{"formula": "Sr2CuCoN2", "sg": "Pmmm", "case": "temperature: 300", "xc": "HSE06", "remark": "without scattering by spins", "lattice thermal conductivity in its best direction at 300 K by the Boltzmann equation in HSE06 [W/(m K)]": 31.26, "mean lattice thermal conductivity with one isotope of each element at 300 K by the Boltzmann equation in HSE06 [W/(m K)]": 20.19, "lattice thermal conductivity along a at 300 K by the Boltzmann equation in HSE06 [W/(m K)]": 31.26, "lattice thermal conductivity along b at 300 K by the Boltzmann equation in HSE06 [W/(m K)]": 21.36, "lattice thermal conductivity along c at 300 K by the Boltzmann equation in HSE06 [W/(m K)]": 6.88}
{"formula": "θ-Al2O3", "sg": "C2/m", "case": "temperature: 300", "xc": "HSE06", "lattice thermal conductivity in its best direction at 300 K by the Boltzmann equation in HSE06 [W/(m K)]": 48.72, "mean lattice thermal conductivity with one isotope of each element at 300 K by the Boltzmann equation in HSE06 [W/(m K)]": 36.95, "share of the heat-carrying phonons' scattering that is by four-phonon collisions at 300 K by the Boltzmann equation in HSE06 [%]": 3.4, "free path beyond which half of the heat is carried at 300 K by the Boltzmann equation in HSE06 [nm]": 51.2, "lattice thermal conductivity along a at 300 K by the Boltzmann equation in HSE06 [W/(m K)]": 27.49, "lattice thermal conductivity along b at 300 K by the Boltzmann equation in HSE06 [W/(m K)]": 48.72, "expt.": "Al2O3 (R-3c): thermal conductivity 37.7 W/(m K) (in the basal plane, 295 K, lock-in micro-thermography)"}
{"formula": "Li4TiO4", "sg": "Cmcm, #63", "xc": "HSE06", "lattice thermal conductivity in its best direction at 300 K by the Boltzmann equation in HSE06 [W/(m K)]": 10.75}
{"formula": "orthorhombic MgSiN2", "sg": "Pna21, #33", "xc": "HSE06", "lattice thermal conductivity in its best direction at 300 K by the Boltzmann equation in HSE06 [W/(m K)]": 61.18}